DFT results

MVS gives C10H14O4Pt in P-1 a calculated smallest direct gap of 2.939 eV. r2SCAN gives FeRh4In5 in P4/mmm (remark: doubtful) a net moment of 0.24 μB per atom. PBEsol gives the Nb-Mn-Fe compound NbMn₈Fe₃ in P3m1 (remark: doubtful) an elastic constant C13 of 146.1 GPa, an elastic constant C33 of 350.6 GPa, an elastic constant C44 of 102.5 GPa, a largest spin moment on one atom of 1.920 μB, a Poisson's ratio (Hill average) of 0.291 and a longitudinal speed of sound in a polycrystal of 6.546 km/s. PBEsol gives the Pd-Cu-Li compound PdCu₂Li₂ in R3̄m (remark: without LO-TO splitting) a top optical phonon of 457 cm⁻¹. HSE06 predicts that InPd6Te in P4/mmm has a bulk modulus of 152 GPa. LDA gives Ti3Fe2Ag in P4/mmm a volume of 13.4 Å³ per atom. r2SCAN-L predicts that LaLuN2 in P4/mmm has a volume of 16.1 Å³ per atom. HSE06 predicts that Pb₃S₂Te in Immm (remark: doubtful: it includes the strain energy of another functional's geometry) has an energy of formation of -0.48 eV per atom. r2SCAN predicts that Nb2P in Pnma has a volume of 15.8 Å³ per atom. Measurements on Nb2P (Pmma) find a volume of 15.89 Å³/atom (diffraction). PET-OMat-S+D3(BJ) (machine-learned potential) gives the tin sulfide SnS₂ in P6̄m2 a volume of 25.1 Å³ per atom. HSE06 predicts that the beryllium zinc selenide BeZn₄Se₅ in I4̄ (using the BeCd₄Se₅ cell parameters) has a calculated smallest direct gap of 1.972 eV and a hole mass (harmonic mean over directions) of 0.304 m_e. r2SCAN predicts that SrMnAs in P4/nmm (at 4.5 GPa) (remark: doubtful: the cell isn't fully relaxed) has a calculated band gap of 0.00 eV. MVS gives coesite (SiO2) in C2/c a hole mass (harmonic mean over directions) of 3.461 m_e and a median energy of the optical transitions of 14.97 eV. PBEsol+DMFT gives the calcium cobalt copper boride CaCo₃CuB in P6/mmm ((0001)-plane biaxial strain: -1.5%) a calculated band gap of 0.00 eV. LDA predicts that P₂S₂Se in R3̄m has a volume of 18.1 Å³ per atom. AM05 predicts that the tin oxide SnO₂ in Pbca has a calculated band gap of 1.20 eV. Experiment gives SnO2 (rutile, P42/mnm) a band gap of 3.5 eV. r2SCAN predicts that La2Pd3CuGa4 in P-4m2 (-1.6% uniaxial strain along [100]) (remark: doubtful) has a density of states within about 0.2 eV of the Fermi level of 0.600 states/eV per atom and an energy relative to the unstrained cell of 1.469 meV/atom. HSE06 gives URe2 in Fd-3m a net moment of 0.48 μB per atom. r2SCAN predicts that the Ta-Zr-Fe compound Ta₃Zr₂Fe₂ in C2/m ((001)-plane biaxial strain: -1.2%) has a lattice constant a of 10.43 Å, a lattice constant b of 3.094 Å, a lattice constant c of 7.929 Å, a density of 11.52 g/cm³, a mean distance to the nearest neighbour of 2.485 Å and a shortest distance from Zr to its first shell of neighbours of 2.599 Å. r2SCAN+rVV10 predicts that the Nb-Mn-Ni compound NbMnNi₂ in I4/mmm has an energy of formation of -0.18 eV per atom. BLYP gives CuCN in P6mm ((112̄0)-plane biaxial strain: -1.2%) (remark: doubtful: it relaxed to a cell whose proportions differ from the given one's by over 8%) a volume of 19.3 Å³ per atom. rVV10 predicts that C₆H₄ClNO in P2₁ ((100)-plane biaxial strain: +1%) (remark: doubtful) has a hole mass (harmonic mean over directions) of 2.314 m_e. PBEsol predicts that hexagonal WC (+1.5% uniaxial deformation along [112̄0]) has a density of states within about 0.2 eV of the Fermi level of 0.150 states/eV per atom, an energy relative to the unstrained cell of 4.041 meV/atom and a uniaxial stress, positive in tension of 8.511 GPa. PBEsol predicts that the manganese zinc gallium oxide MnZnGa₄O₈ in F4̄3m has a net moment of 0.36 μB per atom. MVS predicts that ScB₄As₅ in I4̄ has a hole mass (harmonic mean over directions) of 0.511 m_e. r2SCAN gives ZrNbCN in Pmma a reflectance at 589 nm of 42.15 %, a refractive index at 589 nm of 2.374, an extinction coefficient at 589 nm of 2.243, a refractive index at 193 nm of 2.345 and an extinction coefficient at 193 nm of 2.296. PBEsol gives the sodium scandium ruthenium hydride NaScRuH₆ in F4̄3m (remark: without LO-TO splitting) a top optical phonon of 1876 cm⁻¹. MACE-MPA-0 (machine-learned potential) predicts that the strontium zirconium bismuth oxide Sr₂ZrBiO₆ in P2₁/c has a bulk modulus of 123 GPa. HSE06 predicts that the hafnium aluminum oxide Hf₂AlO in P6₃/mmc has a density of states within about 0.2 eV of the Fermi level of 0.354 states/eV per atom, a shear modulus (Hill average) of 101.8 GPa, a Young's modulus (Hill average) of 252.1 GPa, an elastic constant C11 of 295.8 GPa, an elastic constant C12 of 76.35 GPa and an elastic constant C13 of 113.0 GPa. PET-OMat-S (machine-learned potential) predicts that Mg2CoAs2O8 in P-1 has a bulk modulus of 69 GPa. LDA predicts that GeSeS in P4/mbm has a calculated band gap of 0.00 eV. PBEsol gives the copper oxide CuO in P4₂/mmc ((110)-plane biaxial strain: +2.25%) a density of states within about 0.2 eV of the Fermi level of 0.563 states/eV per atom, a mean Fermi velocity of 2.971 10⁵ m/s, an energy relative to the unstrained cell of 4.409 meV/atom and a mean in-plane stress, positive in tension of 2.967 GPa.